## AlGaLaY [F-43m], Ge_Al, 1 in 16
HISS results
density of states within about 0.4 eV of the Fermi level: 0.323 states/eV per atom

## NbRh [P4/mmm], Li_Nb, 1 in 16
EV93 results
density of states within about 0.4 eV of the Fermi level: 0.871 states/eV per atom

## Ca2InPd [P4/mmm], Pb_In, 1 in 8
mBEEF results
density of states within about 0.4 eV of the Fermi level: 0.488 states/eV per atom

## AlLa4S2Sb [P2/m]
r²SCAN results
density of states within about 0.4 eV of the Fermi level: 0.524 states/eV per atom

## Ta8ScV15 [R-3m]
r²SCAN results
density of states within about 0.4 eV of the Fermi level: 1.306 states/eV per atom

## O5Ti4 [I4/m], W_Ti, 1 in 16
r²SCAN results
density of states within about 0.4 eV of the Fermi level: 0.428 states/eV per atom

## Sr3Cr2O8 [R-3m]
r²SCAN results
density of states within about 0.4 eV of the Fermi level: 0.380 states/eV per atom
spin polarisation near the Fermi level: 100 %
largest spin moment on one atom: 0.857 μB

## AgAl4Au3La2 [C222], Sn_Al (site 2 of 3), 1 in 12
GGA-PBEsol results
density of states within about 0.4 eV of the Fermi level: 0.526 states/eV per atom

## Co2NiPt3 [P-3]
HSE06 results
remark: doubtful: the cells may be in different spin or electronic states, so their differences needn't come from the stated change
density of states within about 0.4 eV of the Fermi level: 0.355 states/eV per atom
spin polarisation near the Fermi level: -22.74 %
largest spin moment on one atom: 2.302 μB

## Ba2P2Sc [C2/c]
r2SCAN+SOC results
density of states within about 0.4 eV of the Fermi level: 0.594 states/eV per atom

## Ce3Sb5Ti [P6_3/mcm]
v2-sregTM results
density of states within about 0.4 eV of the Fermi level: 1.087 states/eV per atom
spin polarisation near the Fermi level: 60.19 %
largest spin moment on one atom: 0.809 μB
experimental value: ordered moment = 2.15 μB (for Ce, the greatest amplitude in two coexisting magnetic phases, at 1.5 K, by neutron diffraction, on a powder)

## Pt9Ti2Zn [P4/mmm], Co_Pt (site 4 of 4), 1 in 18
r²SCAN results
density of states within about 0.4 eV of the Fermi level: 0.432 states/eV per atom
spin polarisation near the Fermi level: -10.59 %
net spin moment of the cell: 2.597 μB
largest spin moment on one atom: 2.094 μB

## PPdSc [P31m], neutral Sc_Pd, 27-atom cell
HISS results
density of states within about 0.4 eV of the Fermi level: 0.292 states/eV per atom

## TiAl3-type InPd3, Ga_In, 1 in 8
HSE06 results
remark: doubtful: the average over energy may be far from the value at the Fermi level itself, and can even change the other way
density of states within about 0.4 eV of the Fermi level: 0.286 states/eV per atom

## Cu4MgSc2Y [R-3m], Zn_Cu (11-fold site), 1 in 16
GGA-PBEsol results
density of states within about 0.4 eV of the Fermi level: 0.670 states/eV per atom

## Pd3S [Cmcm], P_S, 25% P
r2SCAN+SOC results
density of states within about 0.4 eV of the Fermi level: 0.537 states/eV per atom

## BaRh2Zn2 [I4/mmm], Cs substituting for Ba, 1 in 5
r2SCAN+SOC results
density of states within about 0.4 eV of the Fermi level: 0.522 states/eV per atom

## Cu3O5Sr2 [Cmmm], In_Cu (site 1 of 2), 1 in 12
PBEsol+D3(BJ) results
density of states within about 0.4 eV of the Fermi level: 0.215 states/eV per atom

## C3Ti5V [Cmmm], neutral Va_V, 36-atom cell
GGA-PBEsol results
density of states within about 0.4 eV of the Fermi level: 0.746 states/eV per atom

## InPd6Sb [P-6m2]
HSE06 results
density of states within about 0.4 eV of the Fermi level: 0.304 states/eV per atom

## Pt2In3 [P-3m1], Tl substituting for In (11-fold site), 1 in 18
r²SCAN results
density of states within about 0.4 eV of the Fermi level: 0.242 states/eV per atom

## PtSi2 [Pnnm], Ga_Si, 1 in 16
r2SCAN-L results
density of states within about 0.4 eV of the Fermi level: 0.362 states/eV per atom

## Rh3W [P6_3/mmc], Ti_W, 1 in 6
r²SCAN results
density of states within about 0.4 eV of the Fermi level: 0.650 states/eV per atom

## OPbYb3 [Pm-3m], Sc_Yb, 4.17% Sc
optB86b-vdW results
remark: doubtful
density of states within about 0.4 eV of the Fermi level: 0.139 states/eV per atom